Simulation summary

The (11-20) face of trigonal ordered In0.5Ga0.5N [P3m1] (10.1-Å-thick slab) was studied in HSE06@PBE, where its computed minimum direct energy gap equals 1.652 eV. In the lab, In0.5Ga0.5N (alloy, wurtzite, P63mc) shows a band gap of 1.75 eV (film, 295 K, optical absorption).
A sheet of rhombohedral cadmium chloride (CdCl2) [R-3m] (1-layer slab) was studied in hybrid DFT (HSE06), where its computed minimum direct energy gap equals 5.156 eV. As measured, bulk CdCl2 (R-3m) has a band gap of 6.4 eV (single crystal, near-normal-incidence reflectance).
Within HSE06@PBE, the (010) face of monoclinic Ga2AlLi3S3Se3 [Cm] (16.5-Å-thick slab) is found to have a computed minimum direct energy gap of 2.207 eV.
Within PBE0@PBE, the (110) surface of InAlN2 [I-42d] (6.7 Å film) is found to have a computed minimum direct energy gap of 3.015 eV. When Al0.5In0.5N (alloy, wurtzite, P63mc) is measured, the optical gap is 2.56 eV (film, sputtered on sapphire, degenerate n-type 10^20-10^21 cm-3, Burstein-Moss shifted).
A sheet of monoclinic ordered W0.75Mo0.25S1.75Te0.25 [Cm] (1-layer slab) was studied in PBE0@PBE, where its computed minimum direct energy gap equals 2.927 eV.
defect stannite zinc thiogallate was studied in HSE06@PBE, where its computed minimum direct energy gap equals 3.066 eV.
Within DFT-PBEsol, Ga2AlPAs2 [P3m1] is found to have a computed minimum direct energy gap of 0.919 eV.
Within HSEsol, the (11-20) face of trigonal zinc silicon nitride (ZnSiN2) [P3m1] (6.1-Å-thick slab) is found to have a computed minimum direct energy gap of 2.560 eV.
The (11-20) face of rhombohedral Cu3AuOS [R3m] (9.8-Å-thick slab) was studied in DFT-PBE, where its computed minimum direct energy gap equals 0.827 eV.
A sheet of monoclinic Bi4Sb2STe8 [C2/m] (N = 2 layers) was studied in hybrid DFT (HSE06), where its computed minimum direct energy gap equals 0.889 eV.
Within PBE0@PBE, the (010) face of monoclinic ordered ZnS0.5Se0.5 [Cm] (3.9-Å-thick slab) is found to have a computed minimum direct energy gap of 4.758 eV.
Within PW91, the (010) surface of InGaPAs [Cm] (8.3 Å film) is found to have a computed minimum direct energy gap of 1.234 eV.
orthorhombic magnesium germanium nitride [Pna21] was studied in HSE06@PBE, where its computed minimum direct energy gap equals 3.853 eV. Measurements on MgGeN2 (Pna21) find a band gap of 4.28 eV (film, optical transmittance).
Within HSE06@PBE, monoclinic ordered WSe1.5Te0.5 [C2/m] is found to have a computed minimum direct energy gap of 1.573 eV.
Within HSE06@PBE, the (100) face of R-niobium pentoxide [C2/m] (19.4-Å-thick slab) is found to have a computed minimum direct energy gap of 3.957 eV. In the lab, bulk Nb2O5 (orthorhombic, Pbam) shows a band gap of 3.5 eV.
Within HSE06@PBE, the (010) face of monoclinic ordered Ga0.75Al0.25As0.5P0.5 [Cm] (3.9-Å-thick slab) is found to have a computed minimum direct energy gap of 2.716 eV.
The (100) face of tetragonal B2Te5 [I4/m] (12.0-Å-thick slab) was studied in DFT-PBE, where its computed minimum direct energy gap equals 0.710 eV.
Within DFT-PBE, the (100) face of orthorhombic rubidium trisulfide (Rb2S3) [Cmc21] (14.7-Å-thick slab) is found to have a computed minimum direct energy gap of 1.398 eV.
A sheet of ZrPtS2Se2 [Pm] (1 layer) was studied in DFT (r2SCAN), where its computed minimum direct energy gap equals 1.090 eV.
The (110) surface of LiAsSe2 [C2/m] (10.9 Å film) was studied in HSE06+D3(BJ), where its computed minimum direct energy gap equals 0.940 eV. As measured, bulk LiAsSe2 (Cc) has a band gap of 1.11 eV (powder).
The (110) face of orthorhombic tridymite (silica) [C2221] (4.4-Å-thick slab) was studied in HSE06@PBE, where its computed minimum direct energy gap equals 7.369 eV. When bulk SiO2 (P42/mnm) is measured, the optical gap is 8.75 eV (single crystal, 290 K, optical absorption threshold).
Within HSE06@PBE, the (110) surface of zinc-blende CdTe [F-43m] (13.8 Å film) is found to have a computed minimum direct energy gap of 1.928 eV. In experiments on bulk CdTe (F-43m), the band gap is 1.5 eV (bulk).
Within HSEsol, the (11-20) face of trigonal ordered Sn0.25Si0.75 [P3m1] (4.0 Å film with H-terminated surfaces) is found to have a computed minimum direct energy gap of 3.776 eV.
Within PBE0@PBE, the (010) face of orthorhombic AlGa2N3 [Immm] (8.3-Å-thick slab) is found to have a computed minimum direct energy gap of 3.583 eV. In experiments on AlGa2N3 (alloy, P63mc), the band gap is 4.09 eV (film, photoluminescence peak).